Calculated properties

MS1 gives a sheet of MoTe2 (P63mc) (1 layer) an electron affinity of 3.84 eV. In experiments on MoTe2 (P63/mmc), the electron affinity is 4.14 eV (film, 5.6 nm, UPS valence edge combined with the Tauc gap). r²SCAN predicts that SnCaBa(001) surface (Pnma) (14.3 Å thick) has an electron affinity of 1.84 eV. r²SCAN predicts that monoclinic wolframite-type WCuO4(001) surface (10.0 Å thick) (remark: not the ground state) has an electron affinity of 6.77 eV. r²SCAN predicts that the (110) surface of CaAg2TeSe4 (Imma) (11.3 Å film) has an electron affinity of 4.85 eV. r²SCAN+rVV10 gives an atomically thin sheet of MnMg2I6 (P-31m) (2-layer) an electron affinity of 3.46 eV. MS1 predicts that an atomically thin sheet of Sn2ZrSe6 has an electron affinity of 5.67 eV. LDA gives CaCsBr3(110) surface (Cmcm) (12.4 Å thick) an electron affinity of 2.58 eV. HISS gives ZnSr2PAs(110) surface (Cmc21) (16.3 Å thick) an electron affinity of 1.63 eV. HSE predicts that Mn2CrSrF8(100) surface (Cmmm) (7.0 Å thick) (remark: not the ground state) has an electron affinity of 2.83 eV. r²SCAN predicts that the (100) surface of Cd5OS4 (I-4m2) (4.1 Å film) (remark: doubtful: the cells may differ in a second way, such as a distortion that only some of them made, so their differences needn't come from the stated change) has an electron affinity of 4.04 eV. BEEF-vdW gives MoBa3O6(010) surface (C2/m) (6.0 Å thick) an electron affinity of 2.55 eV. GGA-PBEsol predicts that LaCsTe2(11-20) surface (R3m) (4.7 Å thick) has an electron affinity of 2.47 eV.